Calculated properties

orthorhombic bromine trifluoride (space group Cmc2_1)
functional: PBEsol+D3
calculated direct gap E_g,dir: 2.455 eV

hexagonal MoReS2Te2 (space group P-6m2)
functional: rev-vdW-DF2
remark: without LO-TO splitting
top zone-centre optical mode: 421 1/cm

hexagonal Ba2Ag2PBi (space group P-6m2)
functional: PBE+D3
remark: doubtful
electronic DOS in a window of about ±0.2 eV centered on the Fermi energy: 0.090 states/eV per atom

Mg3P2 (space group P-3m1)
functional: PET-MAD-S 1.6 (machine-learned potential)
atomic volume: 19.4 Å3/atom
observed: Mg3P2 (Pn-3m): volume 20.75 Å³/atom (diffraction)

Heusler Ni2MgIn (space group Fm-3m)
functional: DFT (PBE)
electronic DOS in a window of about ±0.2 eV centered on the Fermi energy: 0.611 states/eV per atom
⟨v_F⟩: 5.685 10⁵ m/s
direction-averaged Drude plasma frequency: 6.459 eV
bulk resistivity × MFP, directional mean: 7.681 10⁻¹⁶ Ω m²

trigonal W2Mo2SSe7 (space group P3m1), (0001) in-plane biaxial strain of -2.4%, no out-of-plane cell relaxation
functional: GFN1-xTB (tight binding)
hole effective mass m_h* harmonically averaged over directions: 1.210 m₀
strain energy E_s: 13.12 meV atom⁻¹
mean in-plane stress (negative in compression): -4.826 GPa

cubic zinc oxide (space group F-43m), -4.5% (110) biaxial strain
functional: DFT (PBEsol)
wavenumber of the lowest-lying optical phonon at the Brillouin zone centre (negative if imaginary): 398.0 1/cm

titanium dioxide-II
functional: r2SCAN meta-GGA
atomic volume: 10.3 Å3/atom
observed: TiO2 (P42/mnm): volume 10.41 Å³/atom (diffraction)

rhombohedral SnGeSi3 (space group R3m), +1% (0001) biaxial strain
functional: DFT (PBEsol)
atomic volume: 23.5 Å3/atom

monoclinic HfZrSe4 (space group P2_1/m)
functional: SevenNet-l3i5 (machine-learned potential)
shear modulus (VRH average): 25.74 GPa
modulus of elasticity (Hill average): 68.23 GPa
ν_VRH: 0.325
polycrystalline P-wave velocity: 3.786 km/s
polycrystalline shear wave velocity: 1.927 km/s
elastic-constant Debye temperature T_D: 224.8 K

rhombohedral TaSi7C8 (space group R3m), +2.4% uniaxial deformation along [0001]
functional: DFT (PBE)
lattice parameter a: 3.118 Å
cell parameter along the c axis: 63.78 Å
calculated density: 4.394 g/cm³
average distance from each atom to its closest neighbor: 1.920 Å
shortest C–neighbor distance in the first coordination shell: 1.907 Å
distance from carbon to the furthest atom in its first coordination sphere: 2.056 Å

CuAu-I-type Ga2SbAs, -0.5% (001) biaxial strain
functional: DFT (PBE)
lattice parameter a: 4.214 Å
cell parameter along the c axis: 6.008 Å
calculated density: 5.232 g/cm³
average distance from each atom to its closest neighbor: 2.559 Å
shortest As–neighbor distance in the first coordination shell: 2.530 Å
distance from arsenic to the furthest atom in its first coordination sphere: 2.530 Å

monoclinic Ga4Al3As7 (space group Cm), -2.4% (100) biaxial strain
functional: HSE06@PBE
calculated bandgap: 1.62 eV

KRbAu2 (space group Fm-3m), -0.8% biaxial strain in the (001) plane
functional: MACE-MPA-0 (machine-learned potential)
wavenumber of the lowest-lying optical phonon at the Brillouin zone centre (negative if imaginary): 23.66 1/cm

hexagonal WMnP2Br2 (space group P-6m2)
functional: DFT (PBEsol)
magnetic moment per atom: 0.82 μ_B/atom

monoclinic Co3NiCu2 (space group Cm), -1% uniaxial deformation along [010]
functional: DFT (PBE)
distance from cobalt to the furthest atom in its first coordination sphere: 2.586 Å
mean transverse strain ε_trans: 0.315 %

spinel MgLu2S4, +2.4% (001) biaxial strain
functional: DFT (PBEsol)
calculated direct gap E_g,dir: 1.811 eV

monoclinic HfTaNbN3 (space group P2_1/m)
functional: PET-OMat-S (machine-learned potential)
shear modulus (VRH average): 129.9 GPa
modulus of elasticity (Hill average): 336.8 GPa
ν_VRH: 0.296
polycrystalline P-wave velocity: 6.071 km/s
polycrystalline shear wave velocity: 3.267 km/s
elastic-constant Debye temperature T_D: 484.7 K

rhombohedral Pt3CoAl4 (space group R3)
functional: DFT (PBEsol)
atomic volume: 13.8 Å3/atom

ZrSiC2 (space group P63mc)
functional: PW91
hole effective mass m_h* harmonically averaged over directions: 0.221 m₀

rhombohedral Al5P4As (space group R3m)
functional: r2SCAN meta-GGA
CBM effective mass: 0.32 m₀

trigonal InAlN2 (space group P3m1)
functional: DFT (PBEsol)
remark: without LO-TO splitting
top zone-centre optical mode: 707 1/cm

hexagonal YAlN2 (space group P-6m2)
functional: DFT-LDA
remark: without LO-TO splitting
top zone-centre optical mode: 669 1/cm

tetragonal dinickel boride (space group I4/mcm), +2% (100) biaxial strain
functional: DFT (PBE)
remark: doubtful
ε_zz (z normal to the (100) plane): -1.743 %